Calculations on Ti$_{2}$W$_{2}$Co$_{2}$CuAg (space group Pm, #6) (superlattice period 1 + 1) with EAM (force field) (remark: doubtful: it relaxed to a cell whose proportions differ from the given one's by over 8%) yield a B$_{0}$ of 154 GPa.
With PET-OMat-S (machine-learned potential), we obtain for ScInTe$_{2}$ (space group P$\bar{6}$m2, #187) (superlattice period 2 + 2) a cell volume per atom of 32.3 Å³ per atom.
Calculations on ordered Sn$_{0.5}$Ge$_{0.5}$Se$_{0.25}$S$_{0.25}$Te$_{0.5}$ (space group Pm, #6) (superlattice period 1 + 1) with WC (remark: doubtful: it includes the strain energy of another functional's geometry) yield a ΔH$_{f}$ of -0.26 eV per atom.
Calculations on Sc$_{3}$Bi$_{2}$Te (space group P$\bar{3}$m1, #164) with PET-OMAD-S (machine-learned potential) yield an elastic constant C$_{44}$ of 56.49 GPa, a largest normal-mode wavenumber at the simulation cell's Brillouin-zone center of 221.7 1/cm, a VRH Poisson's ratio of 0.251, a polycrystalline P-wave velocity of 3.954 km/s, a transverse sound velocity v$_{t}$ of the polycrystalline aggregate of 2.279 km/s and a Debye temperature from elastic constants of 255.9 K.
Calculations on theta-TaN with DFT-HSE06 yield a cell volume per atom of 10.7 Å³ per atom. Experiment gives it a volume of 10.78 Å³/atom (diffraction).
Calculations on LuScSe$_{2}$ (space group P$\bar{3}$m1, #164) (superlattice period 4 + 4) with DFT-r2SCAN yield a crystal density of 7.336 g/cm³, an average nearest-neighbour interatomic distance of 2.742 Å, a lattice constant a of 3.860 Å, a length of lattice vector c of 26.52 Å, a mean nearest-neighbour (NN) distance of scandium for a coordination number of 6 of 2.746 Å and a mean nearest-neighbour (NN) distance of lutetium for a coordination number of 6 of 2.812 Å.
Calculations on TaCo$_{2}$ (space group Fd$\bar{3}$m, #227) with PET-OMat-S (machine-learned potential) yield a cell volume per atom of 12.6 Å³ per atom. Measurements on TaCo2 (Fd-3m) find a volume of 12.59 Å³/atom (diffraction).
Calculations on Zr4TeSe (space group C2/m) with DFT-PBEsol yield a density of states N(E) averaged over approximately E$_{F}$ ± 0.4 eV of 0.569 states/eV per atom.
With rev-vdW-DF2, we obtain for Ag$_{8}$InSbBi$_{2}$ (space group P$\bar{4}$m2, #115) (superlattice period 1 + 1) a density of states N(E) averaged over approximately E$_{F}$ ± 0.4 eV of 0.355 states/eV per atom.
With DFT-r2SCAN, we obtain for Nb2Co2SiGe (space group Pmc21) (4 + 4 superlattice) a crystal density of 8.262 g/cm³, an average nearest-neighbour interatomic distance of 2.414 Å, a lattice constant a of 3.677 Å, a b-axis lattice constant of 14.12 Å, a length of lattice vector c of 6.264 Å and a mean nearest-neighbour (NN) distance of germanium for a coordination number of 9 of 2.524 Å.
With MS2, we obtain for trigonal BaSi$_{2}$ (space group P$\bar{3}$m1, #164) a density of states N(E) averaged over approximately E$_{F}$ ± 0.4 eV of 0.283 states/eV per atom.
With MACE-MPA-0 (machine-learned potential), we obtain for GdLuTi$_{4}$Ir$_{4}$ (space group P4/nmm, #129) (superlattice period 2 + 2) a cell volume per atom of 19.3 Å³ per atom.
Calculations on SrAuSi (space group P-6m2) with DFT-r2SCAN yield a lattice constant a of 4.282 Å, a length of lattice vector c of 4.639 Å, a crystal density of 7.050 g/cm³, an average nearest-neighbour interatomic distance of 2.778 Å and a mean nearest-neighbour (NN) distance of strontium for a coordination number of 12 of 3.390 Å.
With vdW-DF3-opt2, we obtain for LaCuAuGe2 (space group I-4m2) a cell volume per atom of 19.4 Å³ per atom.
With DFT-r2SCAN, we obtain for NbMoAs$_{2}$ (space group C2, #5) (superlattice period 3 + 3) a Debye temperature from elastic constants of 452.1 K.
With DFT-PBEsol, we obtain for NaAgCu2Zr2S6 (space group C2/m) (2 + 2 superlattice) (remark: doubtful) a hole eff. mass (directional harmonic avg.) of 0.526 m0.
With PET-OMat-S (machine-learned potential), we obtain for Sr4BiSbBr2 (space group P21/m) (2 + 2 superlattice) an isotropic shear modulus μ (Hill approximation) of 10.85 GPa, a VRH Young's modulus of 27.67 GPa, a VRH Poisson's ratio of 0.275, a polycrystalline P-wave velocity of 2.774 km/s, a transverse sound velocity v$_{t}$ of the polycrystalline aggregate of 1.545 km/s and a Debye temperature from elastic constants of 151.8 K.
With DFT-r2SCAN, we obtain for TaTiW2 (space group P4/mmm) (1 + 1 superlattice) a power reflection coefficient at 589 nm of 47.04 %, a refractive index at a wavelength of 193 nm of 1.151 and an optical extinction coefficient at a wavelength of 193 nm of 3.131.
Calculations on chalcopyrite ZnSiSb$_{2}$ with DFT-HSE06 yield a computed bandgap energy of 1.18 eV.
Calculations on Fe$_{3}$AlSiGe (space group Pmma, #51) (superlattice period 2 + 2) with DFT-r2SCAN yield a cell volume per atom of 11.0 Å³ per atom.
Calculations on BaBiN$_{3}$ (space group Pm$\bar{3}$m, #221) with DFT-PBEsol yield a ΔH$_{f}$ of 0.78 eV per atom.
Calculations on YbNiPtAs2 (space group P4/mmm) (2 + 2 superlattice) with DFT-r2SCAN yield a computed bandgap energy of 0.00 eV.
With r2SCAN+D3(BJ), we obtain for ordered Sn$_{0.5}$Ge$_{0.5}$Se$_{2}$ (space group I$\bar{4}$, #82) (superlattice period 3 + 3) a computed bandgap energy of 1.87 eV.
Calculations on a sheet of SnHgSe2 (two layers, turned 180°, Se over Sn) with HISS (remark: doubtful) yield an ionisation energy of 4.36 eV.
With DFT-r2SCAN, we obtain for NbCoSi (space group Pnma, #62) a density of states N(E) averaged over approximately E$_{F}$ ± 0.4 eV of 0.461 states/eV per atom.
With r2SCAN+rVV10, we obtain for HfZrTi2Se2Te6 (space group Pm) (1 + 1 superlattice) a density of states N(E) averaged over approximately E$_{F}$ ± 0.4 eV of 0.362 states/eV per atom.
Calculations on TaNbPt (space group Fmmm, #69) with DFT-r2SCAN yield a ΔH$_{f}$ of -0.46 eV per atom.
Calculations on Ag4PtAu (space group P-3m1) (1 + 1 superlattice) with DFT (LDA) yield a cell volume per atom of 15.8 Å³ per atom.
With WC, we obtain for MoPtSi (space group Pnma, #62) (remark: doubtful: it includes the strain energy of another functional's geometry) a ΔH$_{f}$ of -0.51 eV per atom.
Calculations on a two-dimensional structure of PbAt$_{2}$ (bilayer, 180° twist, At above subsurface At) with rev-vdW-DF2 yield a bilayer binding energy of 0.200 J/m2.
Calculations on chalcopyrite CuInSe$_{2}$ with DFT-PBEsol yield a ΔH$_{f}$ of -0.41 eV per atom. Experiment gives it a formation enthalpy of -200 kJ/mol.
Calculations on BaSrCoGe (space group Pm, #6) (superlattice period 2 + 2) with DFT-HSE06 yield a computed bandgap energy of 0.00 eV.